Simulation summary

In experiments on LaPt3 (Pm-3m), the volume is 16.91 Å³/atom (diffraction). Calculations on LaPt3 (space group No. 221) (compare: elements) with PBE yield a volume in PBE of 19.00 Å³ per atom and a formation energy in PBE of -0.825 eV per atom. Calculations on Th3OsRhSb3 (space group No. 156) with r2SCAN yield a net magnetic moment of 0.00 μB/atom. Calculations on Rb2ZnSiTe4 (space group No. 5) with r2SCAN yield a density of 4.19 g/cm³, an energy above competing phases of 9 meV/atom and a cohesive energy of 2.84 eV/atom. Calculations on CaYbIn4 (space group P-6m2) with r2SCAN yield a calculated band gap of 0.00 eV.